With r²SCAN, we obtain for K4STe (space group R-3m) an electron effective mass of 0.34 m_e.
Calculations on tetragonal K2TeCl4 (space group I4/mmm, tetragonal) with HSE06 (remark: without LO-TO splitting) yield a highest zone-center phonon of 264 cm-1.
Calculations on tetragonal Ir4PdAuZn6 (space group I4/mmm, tetragonal) (uniaxial strain ε = -1% along [001]) with r²SCAN yield a volume of 14 Å³/atom.
Calculations on tetragonal TiWN2 (space group I41/amd, tetragonal) with r²SCAN yield a density of states within about 0.2 eV of the Fermi level of 0.524 states/eV per atom.
Calculations on tetragonal PbTiO3 (ε_biax = +1% in the (100) plane) with GGA-PBEsol yield a calculated band gap of 1.7 eV.
With GGA-PBEsol, we obtain for orthorhombic Zr2CdN (space group Cmcm, orthorhombic) (remark: without LO-TO splitting) a highest zone-center phonon of 540 cm-1.
With mBJ, we obtain for stannite Cu2HgSiTe4 (space group I-42m) (-0.8% uniaxial strain along [100]) a calculated band gap of 0.4 eV.
With rev-vdW-DF2, we obtain for 1T-HfS2 (space group P-3m1, trigonal) a volume of 22 Å³/atom.
With PET-MAD-S 1.6 (machine-learned potential), we obtain for orthorhombic GaSe (space group Pnnm, orthorhombic) a volume of 27 Å³/atom. In experiments on GaSe (P63/mmc), the volume is 24.24 Å³/atom (diffraction).
Calculations on monoclinic ordered AlSb0.25As0.75 (space group P21, monoclinic) with HSE03 (remark: doubtful: it includes the strain energy of another functional's geometry) yield an energy of mixing from AlAs and AlSb in the Pa-3 structure of 20.61 meV/atom.
With HSE06, we obtain for monoclinic Pb4Cd2Se3S3 (space group C2, monoclinic) (remark: doubtful: it includes the strain energy of another functional's geometry) an energy of mixing from Pb2CdS3 and Pb2CdSe3 in the Immm structure of 6.006 meV/atom.
With DD-r²SCANH, we obtain for tetragonal CdSe (space group P42/mnm, tetragonal) (keeping the CdS lattice) a calculated smallest direct gap of 2.459 eV. Measurements on unstrained CdSe (hexagonal, P63mc) find a band gap of 1.8 eV.
Calculations on BaSrSc4S4Se4 (space group C222) with r²SCAN yield a hole mass (harmonic mean over directions) of 1.638 m_e and a highest zone-centre vibration of the computed cell of 382.0 cm⁻¹.
With r²SCAN, we obtain for CaO2 (space group C2/c) a volume of 12 Å³/atom.
Calculations on monoclinic RbGeH2 (space group C2, monoclinic) with MACE-MPA-0 (machine-learned potential) yield a shear modulus (Hill average) of 3.84 GPa, a Young's modulus (Hill average) of 10.34 GPa, a Poisson's ratio (Hill average) of 0.346, a longitudinal speed of sound in a polycrystal of 2.431 km/s, a transverse speed of sound in a polycrystal of 1.179 km/s and an elastic Debye temperature of 136.7 K.
Calculations on hexagonal BaAg2Ga3 (space group P6/mmm, hexagonal) with PET-OMat-S (machine-learned potential) yield a volume of 22 Å³/atom.